## hexagonal CoTiGe (P-6m2, hexagonal)
r²SCAN results
magnetization M: 0.28 Bohr magnetons per atom

## cubic GaAg3 (Pm-3m, cubic), biaxially strained by +0.8% in the (111) plane
PET-OMat-S (machine-learned potential) results
average volume per atom: 17.7 Å³ per atom

## rhombohedral InAgGe2O6 (R3, rhombohedral)
PBEsol results
B_0: 166 GPa

## tetragonal PdKCsBr4 (I-4m2, tetragonal)
PBEsol results
average volume per atom: 37.7 Å³ per atom

## VFeCoZn (F-43m)
r²SCAN results
min. optical phonon freq. at Γ (imag. as negative): 236.8 1/cm

## orthorhombic In2GaAsBi2 (Imm2, orthorhombic)
PET-MAD-S 1.6 (machine-learned potential) results
remark: without LO-TO splitting
highest optical phonon frequency at Γ: 212 1/cm

## AlB2-type YB2
LDA results
average volume per atom: 11.6 Å³ per atom
experiment: volume = 11.98 Å³/atom (diffraction)

## trigonal SrMg2S3 (P-3m1, trigonal)
MACE-MPA-0 (machine-learned potential) results
elastic stiffness c44: 42.41 GPa
VRH Poisson's ratio: 0.246
polycrystalline P-wave velocity: 6.103 km/s
v_t (polycrystal): 3.541 km/s
Debye temperature from elastic constants: 425.0 K

## orthorhombic Al2TaHf (Cmmm, orthorhombic)
PBEsol results
average volume per atom: 17.2 Å³ per atom

## trigonal ZnSrO2 (P3121, trigonal)
rigid-ion Morse (force field) results
elastic stiffness c44: 26.30 GPa
VRH Poisson's ratio: 0.364
polycrystalline P-wave velocity: 4.933 km/s
v_t (polycrystal): 2.278 km/s
Debye temperature from elastic constants: 306.6 K

## rhombohedral B3Al2P4As (R3m, rhombohedral)
AM05 results
remark: doubtful: it includes the strain energy of another functional's geometry
enthalpy of formation: -0.13 eV atom⁻¹

## In3GaAs2P2 (Pmm2)
r2SCAN+D3(BJ)-ATM results
enthalpy of mixing ΔH_mix from the Pmm2 end members In3GaP4 and In3GaAs4: 4.552 meV atom⁻¹

## monoclinic Mg3PBrI2 (Pm, monoclinic)
r²SCAN results
d_avg (Mg site to first-shell neighbours): 2.635 Å

## InAlB2N4 (Pmm2)
PBEsol results
direction-averaged hole mass m_h (harmonic mean): 1.065 m0
Voigt–Reuss–Hill shear modulus: 139.3 GPa
E_Hill: 350.3 GPa
VRH Poisson's ratio: 0.257
polycrystalline P-wave velocity: 9.153 km/s

## ZrAgIn2 (P4/mmm)
MACE-MPA-0 (machine-learned potential) results
B_0: 87 GPa

## rhombohedral ScLaSe2 (R3m, rhombohedral)
r2SCAN+SOC results
enthalpy of formation: -2.00 eV atom⁻¹